[r2SCAN meta-GGA] monoclinic CoNi3GeSi3 [Pm, No. 6], +2% (010) biaxial strain: longest center-to-vertex distance in the Ge coordination polyhedron = 2.644 Å, strain along the (010) plane normal = -3.320 %
[r2SCAN meta-GGA] trigonal Ta2NbCo9 intermetallic [P-3m1, No. 164], [11-20] axis strained uniaxially by +1.5%: density of states within about 0.4 eV of the Fermi energy = 0.849 states/eV per atom, strain-induced change in total energy = 3.012 meV per atom, uniaxial normal stress (compression negative) = 5.566 GPa
[MACE-MPA-0 (machine-learned potential)] tetragonal ordered Ba0.5Sr0.5NbO3 [P4/mmm, No. 123]: C44 = 53.97 GPa, Poisson's ratio (Voigt–Reuss–Hill average) = 0.307, polycrystalline longitudinal sound velocity = 6.537 km s⁻¹, polycrystalline shear wave velocity = 3.446 km s⁻¹, elastic-constant Debye temperature TD = 476.8 K
[DFT (PBEsol)] hexagonal niobium chromium nitride (Nb2CrN3) [P-6m2, No. 187]: volume per atom = 9.7 Å3/atom
[DFT (PBEsol)] cubic scandium yttrium aluminum oxide (ScYAl2O6) [Fm-3m, No. 225]: effective mass of electrons = 0.63 mₑ
[DFT-LDA] monoclinic hafnium molybdenum sulfide (HfMoS4) [Cm, No. 8]: density of states within about 0.2 eV of the Fermi energy = 0.510 states/eV per atom
[r2SCAN meta-GGA] GaAlN2 [P3m1]: computed bandgap energy = 3.21 eV
[PBE+D3(BJ)] orthorhombic AlB5N3P3 [Amm2, No. 38], pressurized to 3 GPa: volume per atom = 11.1 Å3/atom
[DFT (PBEsol)] orthorhombic MgHfZr2 intermetallic [Pmm2, No. 25]: longest center-to-vertex distance in the Zr coordination polyhedron = 3.239 Å
[DFT-LDA] trigonal GeGa2Sb2Te7 [P3m1, No. 156]: density of states within about 0.4 eV of the Fermi energy = 0.374 states/eV per atom
[DFT (PBEsol)] tetragonal tantalum tungsten carbide (Ta3W2C5) [I4/mmm, No. 139], +1.6% (001) biaxial strain: density of states within about 0.2 eV of the Fermi energy = 0.396 states/eV per atom
[SevenNet-0 (machine-learned potential)] cubic copper barium fluoride (CuBaF3) [Pm-3m, No. 221]: polycrystalline longitudinal sound velocity = 3.974 km s⁻¹, polycrystalline shear wave velocity = 1.583 km s⁻¹, elastic-constant Debye temperature TD = 214.4 K
[DFT-LDA] monoclinic ZrO2: computed minimum direct band gap = 3.598 eV; vs experiment: smallest direct gap 5.3 eV (monoclinic, electron energy loss spectroscopy)
[DFT (PBEsol)] MoAl3 [I4/mmm], +0.8% uniaxial strain along [110]: density of states within about 0.2 eV of the Fermi energy = 0.779 states/eV per atom, average band velocity magnitude at EF = 2.992 10⁵ m/s, strain-induced change in total energy = 0.850 meV per atom, uniaxial normal stress (compression negative) = 2.252 GPa
[DFT (PBEsol)] antifluorite Mg2Pb, [110] axis strained uniaxially by +1%: density of states within about 0.2 eV of the Fermi energy = 0.101 states/eV per atom, strain-induced change in total energy = 0.379 meV per atom, uniaxial normal stress (compression negative) = 0.514 GPa
[DFT (PBE)] trigonal cadmium lead telluride (CdPbTe2) [P3m1, No. 156]: volume per atom = 41.7 Å3/atom
[DFT (PBEsol)] trigonal zirconium molybdenum nitride (ZrMoN2) [P-3m1, No. 164], pressurized to 5 GPa: volume per atom = 10.6 Å3/atom
[DFT (PBE)] LiFeP2O7 [P21] (remark: not the ground state): lattice parameter along the a axis = 4.923 Å, lattice parameter b = 8.237 Å, c = 7.042 Å, mass density = 2.906 g/cm³, average nearest-neighbor distance ⟨dNN⟩ = 1.613 Å, conventional unit-cell parameter β = 108.7 degrees; vs experiment: a = 4.823, b = 8.081, c = 6.942 Å (powder, diffraction, on the paper's own axes)
[PET-OMat-S (machine-learned potential)] tetragonal mercury beryllium telluride (HgBe4Te5) [I-4, No. 82]: minimum optical phonon frequency ω_min at the Γ point (imaginary modes negative) = 56.77 cm-1
[PET-OMAD-S (machine-learned potential)] orthorhombic MgAg3 intermetallic [Cmmm, No. 65] (remark: without LO-TO splitting): top zone-centre optical mode = 236 cm-1
[DFT (PBEsol)] monoclinic InAl2AsSb2 [Cm, No. 8]: computed minimum direct band gap = 0.538 eV
[r2SCAN meta-GGA] Ba2ZrPbO6 [Fm-3m], -0.75% biaxial strain in the (111) plane: effective mass of electrons = 0.37 mₑ
[PET-OMat-S (machine-learned potential)] monoclinic sodium manganese fluoride (NaMnF4) [P2_1/c, No. 14], +2% (001) biaxial strain: volume per atom = 14.0 Å3/atom; vs experiment: unstrained NaMnF4 (P21/c): volume 12.81 Å³/atom (diffraction)
[GFN1-xTB (tight binding)] orthorhombic AlB5N6 [Amm2, No. 38] (remark: doubtful: it relaxed to a cell whose proportions differ from the given one's by over 8%): computed bandgap energy = 1.02 eV
[PET-OMat-S (machine-learned potential)] trigonal InAgB2C2 [P-3m1, No. 164]: ΔHf = 0.36 eV/atom
[rigid-ion Morse (force field)] trigonal calcium zinc oxide (CaZnO2) [P3m1, No. 156]: volume per atom = 11.3 Å3/atom
[DFT-LDA] 21R-SiC, +1.5% (11-20) biaxial strain: lattice parameter along the a axis = 3.098 Å, c = 53.45 Å, mass density = 3.178 g/cm³, average nearest-neighbor distance ⟨dNN⟩ = 1.887 Å, smallest first-neighbour distance of silicon = 1.887 Å, longest center-to-vertex distance in the Si coordination polyhedron = 1.910 Å; vs experiment: unstrained SiC (21R, R3m): a = 3.073, c = 52.78 Å; unstrained SiC (phase not stated): density 3.2 g/cm³ (fiber)
[DFT (PBE)] Cr6AlSiC4 [P-6m2] (remark: doubtful): ΔHf = -0.08 eV/atom
[DFT (PBEsol)] beta-Mg3As2 [P-3m1], -2% biaxial strain in the (10-10) plane: harmonic mean of the directional hole effective masses = 0.168 mₑ, strain-induced change in total energy = 4.928 meV per atom, average of the two in-plane principal stresses (tension taken as positive) = -1.899 GPa
[DFT (PBE)] aluminum nitride (AlN), using the GaN cell parameters (remark: without LO-TO splitting): top zone-centre optical mode = 632 cm-1; vs experiment: AlN (F-43m): highest zone-centre phonon 646 cm⁻¹ (film, infrared spectroscopic ellipsometry)
[DFT (PBE)] orthorhombic silver nickel fluoride (AgNiF4) [Cmmm, No. 65]: maximum local spin moment = 1.003 μ_B
[SevenNet-l3i5 (machine-learned potential)] trigonal Nb2GeC [P3m1, No. 156]: C44 = 12.60 GPa, Poisson's ratio (Voigt–Reuss–Hill average) = 0.399, polycrystalline longitudinal sound velocity = 4.748 km s⁻¹, polycrystalline shear wave velocity = 1.946 km s⁻¹, elastic-constant Debye temperature TD = 254.3 K